At the GGA-PBEsol level, hexagonal GeMn2 (P63/mmc) (-2% uniaxial deformation along [0001]) shows a V/N of 12.0 A^3/atom. At the GGA-PBEsol level, monoclinic AuP2Si4 (C2/m) shows a V/N of 17.4 A^3/atom. At the DFT-LDA level, monoclinic Al2F8Hf (C2/m) shows a V/N of 12.6 A^3/atom. At the HSE06 hybrid DFT level, monoclinic AgAlO8SSe (C2/m) (C2/m ordering, 0% unlike pairs) shows a V/N of 13.4 A^3/atom. At the GFN1-xTB (tight binding) level, rhombohedral AlAs2B5N4 (R3) shows a V/N of 9.5 A^3/atom. At the r2SCAN meta-GGA level, rhombohedral B2InO6Tl (R-3) shows a V/N of 11.0 A^3/atom. At the GGA-PBEsol level, tetragonal Cu4Se (P-421c) shows a V/N of 14.0 A^3/atom. According to r2SCAN meta-GGA, monoclinic Pb2S3 (P21/c) (2 GPa) has a V/N of 25.9 A^3/atom. According to Stillinger-Weber (force field), trigonal CdHgSe3Zn (P3m1) has a V/N of 26.0 A^3/atom. According to WC, cubic Co2Ta (Fd-3m) (spin-polarized, FM) has a V/N of 12.2 A^3/atom. Experimentally, Co2Ta (Fd-3m) has a volume of 12.59 Å³/atom (diffraction). According to r2SCAN meta-GGA, B2 MnNi (Pm-3m) (-1% uniaxial deformation along [001]) has a V/N of 12.4 A^3/atom. Experimentally, unstrained MnNi (Pm-3m) has a volume of 13.23 Å³/atom (diffraction). According to rSCAN, ScTaO4 (Cmmm) has a V/N of 11.9 A^3/atom.